First-principles data

BaZrO3 (R-3c), (11-20) surface, 5.9 Å film
functional: HISS
computed minimum direct band gap: 5.515 eV
lab value: bulk BaZrO3 (cubic perovskite, Pm-3m): smallest direct gap = 4.89 eV (UV-visible transmittance)